Compound, Space group, System, expt., Theory, Remark, Result
GaTlF6, R-3, -, -, r2SCAN+rVV10, -, calculated band-gap energy 3.61 eV
Al3AsS3, P3m1, -, -, r2SCAN+rVV10, -, compression modulus 55 GPa
Sc5Si3, P63/mcm, -, -, DFT (r2SCAN), -, modulus of rigidity (G) 77 GPa; E 180 GPa
GaScSr2Se5, Cmc2_1, -, -, DFT (r2SCAN), -, volumetric mass density 4.84 g/cm3; formation energy with respect to competing phases 14 meV per atom; cohesive energy 4.38 eV atom⁻¹
Pb2Bi2Cu2O4TeSe, P4/nmm, -, -, r2SCAN+rVV10, -, compression modulus 51 GPa
PtTa, Pmma, (001) surface, -, DFT (r2SCAN), -, workfunction 5.10 eV
LiInTe, R-3m, -, -, r2SCAN+rVV10, -, mean atomic volume 27.4 Å3/atom
AlRh2Ge2, P-3m1, -, -, DFT (r2SCAN), -, compression modulus 159 GPa
AuAgBaGeS4, C2, -, -, DFT (r2SCAN), -, net magnetic moment μ 0.00 Bohr magnetons per atom
Zr2NiAl3, R-3m, -, -, DFT (r2SCAN), -, formation energy per atom -0.63 eV atom⁻¹
PrCsBr4, P4/nbm, -, -, r2SCAN+rVV10, or more, highest hole effective mass in any crystal direction 50 m0
ReTlO4, I4_1/amd, -, ReTlO4 (P21/c): volume = 18.22 Å³/atom (diffraction), DFT (r2SCAN), -, mean atomic volume 20.9 Å3/atom
AlHg2AgO4, P2/c, -, -, DFT-PBEsol, -, calculated minimum direct band gap 1.07 eV
Ga9Sb7Se9, R3, -, -, r2SCAN+D4, -, net magnetic moment μ 0.00 Bohr magnetons per atom
Ti7C6, R-3m, (0001) surface, -, DFT (r2SCAN), -, workfunction 3.65 eV
Cu7RuV8O32, C2/m, -, -, r2SCAN+U+rVV10, the magnetic order is undecided, max. atomic moment 0.71 μB; magnetization 0.02 T; energy by which FM order is favored over the best competing order -1 meV per magnetic atom
BaV2O6, C222, (011) surface, -, DFT (r2SCAN), may be polar, surface formation energy 0.58 J/m²
IrGe4As3, P1, (112) surface, -, r2SCAN+rVV10, -, surface formation energy 1.27 J/m²
GdLiSiO4, P4_122, -, -, DFT (r2SCAN), -, volumetric mass density 5.35 g/cm3; formation energy with respect to competing phases 181 meV per atom; cohesive energy 6.13 eV atom⁻¹
Al3LaC3, Pnma, -, -, hybrid DFT (HSE06), -, calculated band-gap energy 0.45 eV
HgBeF4, Cmcm, -, -, DFT (r2SCAN), -, modulus of rigidity (G) 18 GPa; E 49 GPa
Hg10GdLiSe4S8, P1, -, -, r2SCAN+rVV10, -, compression modulus 36 GPa
Ti7LaBaRb31O32, P1, -, -, r2SCANh, -, net magnetic moment μ 0.00 Bohr magnetons per atom
Pd3Se4, Fd-3m, -, -, DFT (r2SCAN), -, volumetric mass density 7.19 g/cm3; formation energy with respect to competing phases 36 meV per atom; cohesive energy 3.53 eV atom⁻¹; DOS(EF) 0.46 per eV per atom